First-principles data

NiZnSb2 (P-3m1) / r²SCAN / B_0 86 GPa
MnFeCoSi (P4₂/mmc) / r²SCAN / formation energy -0.31 eV per atom
Li3V5O8 (R-3m) / r²SCAN (remark: the magnetic order is undecided) / net spin moment 0.10 μB/atom
(SCl2)(POCl3) (P21/m) / r²SCAN+D4 / formation energy -0.85 eV per atom
HeLiBr (P6₃mc) / HISS / band gap calculated with HISS 8.02 eV / calculated HISS minimum direct gap minus fundamental gap 0.00 eV
NaPb₂GdTe₄ (I4/mmm) / r²SCAN+rVV10 / site magnetic moment (max.) 7.04 Bohr magnetons / magnetization 0.00 T / lowest energy among non-FM spin configurations, referenced to FM -5 meV per magnetic atom
FeAsO₄ (iron(III) arsenate) (Pc) / PBE / site magnetic moment (max.) 3.56 Bohr magnetons / magnetization 0.00 T / lowest energy among non-FM spin configurations, referenced to FM -43 meV per magnetic atom; vs measured: FeAsO4 (P21/c): ordered moment = 4.01 μB (for Fe, 4.2 K, time-of-flight neutron powder diffraction)
Ag₃AuO₂ (R3̄m) / r²SCAN+rVV10 / net spin moment 0.00 μB/atom
Al₂Ge₂O₇ (C2/c) / r²SCAN / atomic volume 11.5 Å^3/atom; vs measured: volume = 11.39 Å³/atom (diffraction)
V₃W₃Os₂ (Pma2) / the learned potential PET-OMATPES, at its own relaxed structure and not DFT's / volume per atom (ML potential) 14.62 Å^3/atom / MLIP formation energy -0.209 eV per atom / energy with respect to competing phases using a machine-learning interatomic potential 32 meV/atom
La₂Tm₄O₉ (R3̄) / r²SCAN (remark: 4f moments left out) / net spin moment 0.00 μB/atom
Cs₂NiFeO₄ (Cmc2₁) / r²SCAN+rVV10 / formation energy -1.56 eV per atom
Mn3O(CN2)2 (R3m) / r²SCAN / formation energy -0.59 eV per atom
Heusler Co₂FeGe (Fm3̄m) / PBE / formation energy -0.15 eV per atom; vs measured: formation enthalpy = -46 kJ/mol (give or take 0.022, at 298 K, by direct synthesis calorimetry)
Mn3Ag3SbAs2 (P-62m) / r²SCAN / net spin moment 0.00 μB/atom
Hf₂Br₆Cl (C2/m) / HSE06 / calculated minimum direct band gap 1.30 eV
Ba₂AuN (Pbcm) / r²SCAN+rVV10 / net spin moment 0.00 μB/atom
LuSbO₄ (P1̄) / r²SCAN / net spin moment 0.00 μB/atom
C3H3S2I (P21/m) / r²SCAN+D4 / net spin moment 0.00 μB/atom
ZnHf(BO₃)₂ (P3̄1c) / PBE / mass per unit volume 5.89 g/cm³ / cohesive energy E_c 6.37 eV per atom
Na₃BS₃ (sodium orthothioborate) (C2/c) / the RPA on the volume (on PBEsol's orbitals) / RPA equilibrium volume 20.40 Å^3/atom; vs measured: volume = 20.90 Å³/atom (diffraction)
FeAu3Cl6 (P-31m), double counting: fixed, kelvin: 600 / PBEsol+DMFT at 600 K with a fixed double counting, paramagnetic / maximum single-axis long-lived local moment of the paramagnetic phase from DMFT 3.6 Bohr magnetons / largest single-axis instantaneous local moment from dynamical mean-field theory 3.65 Bohr magnetons
Au₆IBr₃ (Cmcm) / r²SCAN / mass per unit volume 8.91 g/cm³ / E_compound − E_competing phases 40 meV/atom / cohesive energy E_c 2.66 eV per atom
Na₅Al₄F₁₇ (Imm2) / r²SCAN / atomic volume 12.0 Å^3/atom